r2SCAN run on Mg4TiSnO8 in F-43m finished: length of lattice vector a = 8.474 Å, theoretical density = 4.277 g/cm^3, average nearest-neighbor distance = 1.946 Å, shortest Mg–neighbor distance in the first coordination shell = 2.045 Å, d_max from Mg to its first coordination shell = 2.111 Å
PBE run on Ge3Si3N8 in C2, -1.2% biaxial strain in the (010) plane finished: average electron effective mass = 0.36 m_e
GW (G₀W₀@PBE) run on hexagonal Ge2Sb2Te5 finished: calculated minimum vertical band gap = 0.505 eV [lab value: optical gap = 0.5 eV (hexagonal)]
r2SCAN run on tetragonal AgCoAl in No. 107 finished: atomic volume = 13.6 Å3/atom
LDA run on tetragonal Ta2O5 in No. 139 finished: atomic volume = 18.4 Å3/atom [lab value: Ta2O5 (Pmmm): volume = 12.73 Å³/atom (diffraction)]
optB88-vdW run on BiGa3Se2Te4 in R3m finished: DOS near EF (about ±0.2 eV) = 0.300 states/eV per atom
PBEsol run on L12 Fe3Al in Pm-3m, spins ferromagnetic finished: length of lattice vector a = 3.613 Å, theoretical density = 6.847 g/cm^3, average nearest-neighbor distance = 2.555 Å [lab value: Fe3Al (DO3, Fm-3m): density = 6.72 g/cm³ (listed for Cr-containing Fe3Al (about 5% Cr, minor Mo, Nb, Zr, B))]
PBEsol run on monoclinic Pt2Ni2GeSi3 in No. 6, +0.8% biaxial strain in the (001) plane finished: length of lattice vector a = 5.364 Å, b lattice parameter = 3.533 Å, unit-cell parameter c = 5.843 Å, theoretical density = 9.963 g/cm^3, average nearest-neighbor distance = 2.351 Å, shortest Ni–neighbor distance in the first coordination shell = 2.287 Å
MACE-MPA-0 (machine-learned potential) run on Cr2AlB2 MAB phase finished: atomic volume = 9.5 Å3/atom
LDA run on orthorhombic Sr2CaPb3O9 in No. 65, on the lattice of Sr2CaRu3O9 finished: calculated minimum vertical band gap = 1.480 eV
PBE run on rhombohedral PbSc2TiO6 in No. 155 finished: calculated E_gap = 1.57 eV
PBE+D3(BJ) run on trigonal ordered Hg0.5Zn0.5S in No. 156 finished: formation energy per atom = -0.49 eV/atom
PBE run on RuCo4Si10 in I4/mmm, -1% biaxial strain in the (001) plane finished: calculated E_gap = 0.00 eV
LDA run on trigonal Sc2Ge2Se5 in No. 164 finished: calculated E_gap = 0.76 eV
LDA run on cubic OsGe in No. 198 (remark: without LO-TO splitting) finished: highest phonon wavenumber at q = 0 (without LO–TO splitting) = 315 cm⁻¹
vdW-DF-cx run on orthorhombic HfTiV2O8 in No. 21 (remark: doubtful: it includes the strain energy of another functional's geometry) finished: formation energy per atom = -2.98 eV/atom